Calculated properties

compound  space group  system  theory  remark  result  experiment
Cr3Si-type Nb$_3$Si  -  +2.4% uniaxial strain along [001], other dimensions held  DFT-LDA  -  density of states within about 0.2 eV of the Fermi energy 1.283 states/eV per atom  -
C2N2O6S2  C2/c  at 6 GPa  rVV10  -  electron band mass 2.37 mₑ  -
Ba$_8$Cu$_3$Pd$_3$Zn$_2$  P1  -  HSEsol  -  theoretical band gap E$_g$ 0.00 eV  -
AlGaNb$_6$  P$\bar{6}$m2  -  DFT (PBEsol)  -  density of states within about 0.2 eV of the Fermi energy 1.353 states/eV per atom  -
AlCo$_2$GaHf$_2$Ir$_2$  P$\bar{4}$m2  -  PET-OMat-S (machine-learned potential)  -  bulk modulus 188 GPa  -
ZnNiO2  R3m  spins parallel  rev-vdW-DF2+U  -  magnetic moment per atom 0.50 Bohr magnetons per atom  -
TaNi7  C2/m  -  r2SCAN meta-GGA  -  ρ$_{calc}$ 10.88 g/cm3; mean nearest-neighbor separation 2.467 Å; a 8.006 Å; length of lattice vector b 3.534 Å; c 7.125 Å; conventional unit cell angle β 116.3 °  -
KLaO$_6$Sn$_2$  I$\bar{4}$2m  -2% biaxial strain in the (001) plane  MACE-MPA-0 (machine-learned potential)  -  V/N 13.3 Å^3/atom  -
IrTaTi$_2$  Ama2  -  r2SCAN meta-GGA  -  V/N 16.1 Å^3/atom  -
NiRu$_2$W$_3$  P4/mmm  -  HSE06 hybrid DFT  -  bulk modulus 311 GPa  -
Na2Al2SeS3  C2  -  PET-MAD-S 1.6 (machine-learned potential)  -  bulk modulus 36 GPa  -
IrMnO$_4$  C2/m  -  rVV10  -  V/N 11.4 Å^3/atom  -
hafnium germanate  P$\bar{4}$m2  -  r2SCAN meta-GGA  doubtful  hole conductivity effective mass (directional harmonic mean) 1.628 mₑ  -
Al$_2$Ir$_2$MnPdTi$_2$  P$\bar{4}$m2  -  PET-OMat-S (machine-learned potential)  -  E$_f$ -0.84 eV atom⁻¹  -
C$_4$Ge$_2$Si$_3$Sn$_3$  P3m1  at 1 GPa  rVV10  -  density of states within about 0.4 eV of the Fermi energy 0.137 states/eV per atom  -
Ga$_2$N$_4$ScY  R3m  -  HSE06 hybrid DFT  -  theoretical minimum direct band gap 2.063 eV  -
CuPt$_2$Zr  I4/mmm  -  EAM (force field)  doubtful: it relaxed to a cell whose proportions differ from the given one's by over 8%  C$_{44}$ 43.55 GPa; Voigt-Reuss-Hill Poisson ratio ν$_{VRH}$ 0.410  -
Mg$_7$MnO$_8$  P4/mmm  +1% uniaxial strain along [110]  TASK  -  max. atomic spin moment m$_s$ 4.579 μB; median energy of optical excitations 13.84 eV  -
C$_5$H$_9$NO$_3$S  P1  at 1.5 GPa  rVV10  -  theoretical band gap E$_g$ 3.83 eV  -
BaCu$_2$P$_2$  I4/mmm  -  WC  -  density of states within about 0.2 eV of the Fermi energy 0.498 states/eV per atom  -
PtSr$_2$Zn  R3m  -  PET-MAD-S 1.6 (machine-learned potential)  without LO-TO splitting  ω$_{max}$(Γ) 180 cm^-1  -
Ti3PtO  Pm-3m  -  SevenNet-0 (machine-learned potential)  without LO-TO splitting  ω$_{max}$(Γ) 210 cm^-1  -
InRu$_2$Ta  Fm$\bar{3}$m  -  PBEsol+DMFT  -  largest long-lived d-shell local moment in the paramagnetic state 0.053 μB; largest unscreened (instantaneous) d-shell local moment 1.461 μB; m*/m$_{band}$ 1.149  -
germanium dioxide  P2$_1$/c  -  DFT (PBEsol)  doubtful  hole conductivity effective mass (directional harmonic mean) 2.679 mₑ  -
AlCo$_2$Fe$_2$GaTi$_2$  P$\bar{4}$m2  -  MACE-MPA-0 (machine-learned potential)  -  C$_{44}$ 128.9 GPa; Voigt-Reuss-Hill Poisson ratio ν$_{VRH}$ 0.266; longitudinal sound velocity v$_l$ (polycrystalline) 6.758 km s⁻¹; v$_t$ (polycrystal) 3.814 km s⁻¹; elastic Debye temperature θ$_D$ 547.0 K  -
Ac$_2$BrILa$_4$O$_8$  I4/mmm  -  DFT (PBEsol)  -  electron band mass 0.45 mₑ  -
Al$_2$Ir$_2$MnNiZr$_2$  Fmm2  -  GAM  -  density of states within about 0.4 eV of the Fermi energy 0.657 states/eV per atom  -
MoN$_2$Ti  P4/mmm  -  DFT (PBEsol)  -  density of states within about 0.2 eV of the Fermi energy 0.568 states/eV per atom; mean magnitude of the group velocity on the Fermi surface 5.525 10⁵ m/s  -
cesium hexachlororhenate  Fm$\bar{3}$m  -  MACE-MPA-0 (machine-learned potential)  -  E$_f$ -1.48 eV atom⁻¹  -
C2N2Se  Cmce  -  r2SCAN+D3(BJ)  -  V/N 20.4 Å^3/atom  C2N2Se (Pbca): volume = 18.94 Å³/atom (200 K, diffraction)
C$_{10}$H$_{12}$N$_2$O$_4$  P$\bar{1}$  -  HSE06+D3(BJ)  -  V/N 8.8 Å^3/atom  volume = 9.23 Å³/atom (294 K, diffraction)
Br$_2$Cl$_4$Sn$_3$  P$\bar{3}$m1  -  SCAN+rVV10  -  hole conductivity effective mass (directional harmonic mean) 1.842 mₑ  -